First-principles data

r²SCAN+D3(BJ) predicts that hexagonal ordered AlBr1.5I1.5 [P-6] (at 3 GPa) has an average volume per atom of 32 Å3/atom.
PBEsol gives tetragonal HfMnRhNi [P-42m] an average volume per atom of 14 Å3/atom.
PET-OMat-S (machine-learned potential) gives rhombohedral HfNb2WC3 [R3m] (at 1.5 GPa) an average volume per atom of 13 Å3/atom.
PET-MAD-S 1.6 (machine-learned potential) predicts that hexagonal ZrPo [P6_3/mmc] has an average volume per atom of 27 Å3/atom. Experimentally, ZrPo (P63/mmc) has a volume of 24.30 Å³/atom (diffraction).
PET-OMat-S (machine-learned potential) gives tetragonal ordered Zr0.5Ti0.5O2 [P-42_1m] (-1% uniaxial strain along [001]) an average volume per atom of 12 Å3/atom.
r²SCAN-L gives rock-salt InP [Fm-3m] an average volume per atom of 21 Å3/atom. When InP (F-43m) is measured, the volume is 25.03 Å³/atom (diffraction).
GFN1-xTB (tight binding) predicts that CuPt-ordered InP0.5As0.5 [R3m] has an average volume per atom of 27 Å3/atom.
PET-OMat-S (machine-learned potential) predicts that monoclinic V2Mo2O7 [C2/m] (remark: doubtful: it relaxed to a cell whose proportions differ from the given one's by over 8%) has an average volume per atom of 14 Å3/atom.
PBEsol predicts that Ga2AlB2As5 [R3m] (R3m order with 20% unlike pairs) has an average volume per atom of 19 Å3/atom.
HSE03 gives orthorhombic SrYMg4Pt2 [Amm2] (+2% uniaxial strain along [100]) an average volume per atom of 23 Å3/atom.
rSCAN predicts that CoNiCu [P3m1] has an average volume per atom of 11 Å3/atom.
LDA gives B1 cadmium oxide (-2% biaxial strain in the (001) plane) an average volume per atom of 12 Å3/atom. Experimentally, unstrained CdO (Fm-3m) has a volume of 12.95 Å³/atom (diffraction).
MACE-MPA-0 (machine-learned potential) predicts that trigonal CaSbAsO6 [P312] has an average volume per atom of 13 Å3/atom.
r2SCAN predicts that tetragonal ScPt2Au [P4/mmm] has an average volume per atom of 16 Å3/atom.
PBEsol predicts that orthorhombic MnVO4 [Pmc2_1] has an average volume per atom of 10 Å3/atom.
rigid-ion Morse (force field) gives Rh2O3(II)-type ferric oxide [Pbcn] an average volume per atom of 9 Å3/atom. Experimentally, Fe2O3 (R-3c) has a volume of 10.04 Å³/atom (diffraction).